Calculated properties

With HSE, we obtain for C1 Ta1 Ti3 (space group Pm-3m, cubic) a computed energy band gap of 0.00 eV. With Hartree-Fock, we obtain for Au1 Bi1 Cs1 K1 (space group Ama2, orthorhombic) a computed energy band gap of 5.15 eV. With GGA-PBEsol, we obtain for As2 Ca1 Mn2 (space group P-3m1, trigonal) (+2% isotropic strain within the (0001) plane) (remark: not the ground state) a computed energy band gap of 0.00 eV. With r²SCAN+SOC, we obtain for ZnWO4 (space group P2/c) (+1% uniaxial strain along [010]) a computed energy band gap of 3.26 eV. With HSE, we obtain for Na1 Te1 (space group P-1, triclinic) a computed energy band gap of 1.41 eV. With DFT-LDA, we obtain for Pt2 S3 Se5 Sn2 (space group Pm, monoclinic) a computed energy band gap of 0.37 eV. With HSEsol, we obtain for Al1 Ba1 Cu2 (space group R-3m, rhombohedral) a computed energy band gap of 0.00 eV. Calculations on S2 Sc2 Te1 (space group Immm, orthorhombic) (+3% isotropic strain within the (100) plane) with M08-HX yield a computed energy band gap of 3.77 eV. With HSE, we obtain for C1 Cd1 N2 (space group R-3m, rhombohedral) (under +2.4% shear between [11-20] and [1-100]) a computed energy band gap of 3.61 eV. With LC-ωPBE, we obtain for ordered Mg<sub>0.25</sub>Zn<sub>0.75</sub>S (space group C2/m, monoclinic) (lattice fixed to that of MgCd<sub>3</sub>S<sub>4</sub>) a computed energy band gap of 6.87 eV. Measurements on Mg0.25Zn0.75S (alloy, P63mc) find a band gap of 3.95 eV (film, 300 K, optical transmission). With HLE16, we obtain for Cd3ZnTe4 (space group Amm2) (+1.5% uniaxial strain along [100]) a computed energy band gap of 1.54 eV. With DFT-LDA, we obtain for Ca2 In2 O5 (space group I-42m, tetragonal) a computed energy band gap of 1.38 eV. Calculations on ZnTe (space group R-3m) with r²SCAN+D4 yield a computed energy band gap of 1.25 eV. Experimentally, ZnTe (F-43m) has a band gap of 2.3 eV (bulk). Calculations on Al5 In1 N6 (space group P31m, trigonal) (lattice fixed to that of GaAl<sub>5</sub>N<sub>6</sub>) with HSE yield a computed energy band gap of 4.77 eV. With HSE, we obtain for BaCu2Ni (space group R3m) (on the lattice of BaIr2Ni) a computed energy band gap of 0.00 eV. Calculations on Cu1 Pd1 Rh1 Zr1 (space group Pmmm, orthorhombic) with rev-vdW-DF2 yield a computed energy band gap of 0.00 eV. Calculations on In1 O8 Sc3 Zn2 (space group R-3m, rhombohedral) with HSE yield a computed energy band gap of 4.63 eV. Calculations on ilmenite CdSnO<sub>3</sub> (space group R-3, rhombohedral) with WC yield a computed energy band gap of 1.11 eV. In the lab, CdSnO3 (R-3) shows a band gap of 3.07 eV (ilmenite). Calculations on Ba1 Cl1 Lu1 O2 (space group P4mm, tetragonal) with r²SCAN yield a computed energy band gap of 3.77 eV. With HSE, we obtain for Al1 As3 Ga2 (space group I-4m2, tetragonal) (at p = 1 GPa) a computed energy band gap of 1.86 eV. With GGA-PBEsol, we obtain for CsRbSrSe2O8 (space group R3m) a computed energy band gap of 3.92 eV. With r²SCAN+rVV10, we obtain for In1 Ir2 Si1 Sr2 (space group P4mm, tetragonal) a computed energy band gap of 0.00 eV. Calculations on coesite (SiO<sub>2</sub>) (space group C2/c, monoclinic) with r²SCAN yield a computed energy band gap of 6.53 eV. Experimentally, SiO2 (phase not stated) has a band gap of 9.2 eV. With optB88-vdW, we obtain for Bi1 Cu1 Zn1 (space group Cmcm, orthorhombic) a computed energy band gap of 0.00 eV.